We ran r²SCAN on BN (No. 216) (+2.4% uniaxial deformation along [110], cell otherwise fixed) and found that its wavenumber of the lowest-lying optical phonon at the Brillouin zone centre (negative if imaginary) is 972.0 cm⁻¹ and its average high-frequency dielectric constant is 4.487. In the lab, unstrained BN (F-43m) shows an electronic permittivity of 4.46. We ran PET-OMat-S (machine-learned potential) on HfN6Zr5 (No. 187) and found that its mean atomic volume is 12.1 Å3/atom. When Al3GaN4 (No. 156) (under uniaxial strain of -1.6% in the [0001] direction) is calculated with LAK, the strain energy per atom is 3.576 meV per atom and the tension-positive uniaxial stress is -5.980 GPa. We ran PBE on Co2Ir (No. 156) (at a pressure of 1.5 GPa) and found that its net magnetization is 0.00 μB per atom.